Computed values

InGaSe2 (P4/mmm) by PW91 → E_f -0.4 eV atom⁻¹
NiAl (P4/nmm) by PBE → electronic density of states near the Fermi level (within about 0.2 eV) 0.580 states/eV per atom, average vF 4.951 10⁵ m/s
monoclinic La3TiO6 (Pm) by PBEsol+U → maximum atom-resolved spin moment 0.729 μ_B
orthorhombic La4Se3S2O2 (Amm2), under an applied pressure of 1 GPa by AM05 → computed lowest direct band-gap energy E_dir 1.180 eV
hexagonal NaNbS2 (P63/mmc), under biaxial strain of +3% in the (10-10) plane by r2SCAN → electron effective mass m* 0.59 m₀
orthorhombic Sn2ZrTiO6 (Pmm2), cell parameters taken from Pb2ZrTiO6 by HSE06 → computed lowest direct band-gap energy E_dir 2.692 eV
Ga5P2As3 (Cm), +4.5% uniaxial strain along [100] by GFN1-xTB (tight binding) → E(ε) − E(0) 13.87 meV per atom, longitudinal stress in uniaxial tension (+) or compression (−) 4.142 GPa
orthorhombic BaTiO3 (Amm2) by rigid-ion Morse (force field) (remark: doubtful) → volume per atom 13 Å³/atom [observed: volume 12.87 Å³/atom (diffraction)]
calomel (HgCl) by LDA (remark: without LO-TO splitting) → highest-frequency Γ mode without LO–TO splitting 271 cm^-1 [observed: highest zone-centre phonon 270 cm⁻¹ (A1g symmetric Hg-Cl stretch, Raman)]
cubic PbCaZrRuO6 (F-43m) by PBEsol → E_f -2.2 eV atom⁻¹
RuCo3Si8 (C2/m), at 4.5 GPa by GFN1-xTB (tight binding) → volume per atom 14 Å³/atom
trigonal TiO2 (P3221), under biaxial strain of +0.8% in the (0001) plane by GFN1-xTB (tight binding) (remark: without LO-TO splitting) → highest-frequency Γ mode without LO–TO splitting 832 cm^-1 [observed: unstrained TiO2 (rutile, P42/mnm): highest zone-centre phonon 24.78 THz (B2g mode, Raman scattering)]
trigonal Se (P3221) by PBE+D4 → total energy with respect to the P3121 structure 0.00 meV per atom
C, 2D form, biaxial in-plane strain ε = -1.5% by rSCAN (remark: doubtful) → work function Φ 4.2 eV
tetragonal ordered MgS0.5Te0.5 (P4/mmm), under an applied pressure of 4 GPa by GLLB-SC (remark: doubtful) → hole conductivity effective mass (directional harmonic mean) 0.416 m₀
orthorhombic Pb3Sn2O7 (Cmcm) by PBEsol → volume per atom 15 Å³/atom
orthorhombic TiW2HfSi4 (Pmm2) by SevenNet-l3i5 (machine-learned potential) (remark: without LO-TO splitting) → highest-frequency Γ mode without LO–TO splitting 386 cm^-1
orthorhombic Ga3Al3P4As2 (Pmm2), +2% strain along the [010] axis, no transverse cell relaxation by PBE → computed lowest direct band-gap energy E_dir 1.222 eV
tetragonal CsScBr2Cl (P4/mmm), under biaxial strain of +0.75% in the (110) plane by RPBE → electronic density of states near the Fermi level (within about 0.2 eV) 0.791 states/eV per atom, E(ε) − E(0) 0.801 meV per atom, average in-plane normal stress (+ tensile, − compressive) 0.321 GPa
trigonal CaZn2P2 (P-3m1), under biaxial strain of +2% in the (0001) plane by PBEsol+D3(BJ) → computed band gap Eg 0.6 eV
orthorhombic ScNbZr2F6 (Amm2), under an applied pressure of 6 GPa by rVV10 → density ρ 5.355 g/cm^3, ⟨dNN⟩ 2.214 Å, change in cell volume -14.71 %
monoclinic WGeSi (C2/m) by PBEsol → electronic density of states near the Fermi level (within about 0.4 eV) 0.196 states/eV per atom
hexagonal V2Mn3Ga3 (P63/mcm) by PBE → maximum atom-resolved spin moment 3.100 μ_B
monoclinic RuCo4Ni2 (Cm), under biaxial strain of -0.8% in the (010) plane by PBEsol → magnetic moment 1.0 μB/atom
tetragonal CuBiTe2 (P-4m2) by SevenNet-0 (machine-learned potential) → K0 40 GPa
tetragonal FeCoB2 (I-4m2), uniaxial strain ∥ [100]: +0.5% by PBEsol → electronic density of states near the Fermi level (within about 0.2 eV) 0.564 states/eV per atom, spin polarisation of the electronic states near the Fermi level -43.58 %, maximum atom-resolved spin moment 1.483 μ_B, E(ε) − E(0) 0.198 meV per atom, longitudinal stress in uniaxial tension (+) or compression (−) 1.575 GPa
Hg2P3Cl (C2/c), +1.6% uniaxial strain along [100], other dimensions held by PBEsol → computed lowest direct band-gap energy E_dir 1.504 eV
hexagonal WP (P-6m2) by PBEsol → E_f -0.5 eV atom⁻¹
rocksalt BaSe (Fm-3m) by PBEsol (remark: without LO-TO splitting) → highest-frequency Γ mode without LO–TO splitting 107 cm^-1 [observed: highest zone-centre phonon 100 cm⁻¹ (infrared reflection TO mode)]
monoclinic ordered Ge0.5Si0.5O2 (P21/c), under biaxial strain of -1.2% in the (010) plane by PBE → electron effective mass m* 0.36 m₀
Zn2CdS3 (Cmc21) by r2SCAN → unit-cell parameter a 11.77 Å, unit cell dimension b 6.800 Å, unit cell dimension c 6.396 Å, density ρ 4.403 g/cm^3, ⟨dNN⟩ 2.370 Å
tetragonal TaNbN (P4/nmm), uniaxial strain ∥ [110]: -0.8% by SevenNet-0 (machine-learned potential) → E(ε) − E(0) 0.464 meV per atom, longitudinal stress in uniaxial tension (+) or compression (−) -1.449 GPa